formula; symmetry; case; experimental value; functional; remark; result
TiO2; No. 227; at 3 GPa; TiO2 (P42/mnm) at ambient pressure: volume 10.41 Å³/atom (diffraction); MACE-MPA-0 (machine-learned potential); -; volume per atom 24 A^3/atom
Ti3Ta2Al11; P4mm; -; -; PET-OMAD-S (machine-learned potential); -; formation energy per atom -0.3 eV per atom
GeZrN2; No. 187; -; -; PET-OMAD-S (machine-learned potential); without LO-TO splitting; highest optical phonon frequency at Γ 520 cm-1
Au2SrSnO4; P-3m1; -; -; MACE-MPA-0 (machine-learned potential); -; formation energy per atom -1.2 eV per atom
SiGe; No. 164; +2.4% biaxial strain in the (11-20) plane; Si0.5Ge0.5 (alloy, amorphous): optical gap 1.43 eV (film, hydrogenated a-Si,Ge:H, about 50 at.% Ge, magnetron sputtered, Tauc plot); DFT (PBE); -; computed electronic band gap 0.0 eV
CrB-type NiB; -; -0.75% uniaxial strain along [001]; unstrained NiB (Cmcm): band gap 0 eV (metallic, no gap); WC; -; computed electronic band gap 0.0 eV
Sn2Si4C5Ge; No. 6; -; -; PET-OMAD-S (machine-learned potential); -; formation energy per atom 0.2 eV per atom
SnGeO4; No. 65; +2% uniaxial strain along [001]; -; DFT (PBE); -; computed minimum direct energy gap 0.536 eV
WS2; No. 194; +1.2% biaxial strain in the (0001) plane; unstrained WS2 (P63/mmc): band gap 1.35 eV (indirect, bulk); PBEsol0; -; computed electronic band gap 2.1 eV
Sn2GePb; No. 25; +1.2% shear strain between [010] and [001]; -; DFT (PBEsol); -; "avg. NN distance rNN 2.738 Å; shortest Sn–neighbor distance in the first coordination shell 2.696 Å; maximum first-shell Sn–neighbour separation r_max 2.875 Å"
L10 NiPt; No. 123; -; -; DFT (r2SCAN); without LO-TO splitting; highest optical phonon frequency at Γ 235 cm-1
CuGa2O4; No. 227; on the lattice of MnGa2O4; -; DFT (PBE); -; "avg. NN distance rNN 2.029 Å; average nearest-neighbor distance at the 4-coordinate Cu site 2.026 Å"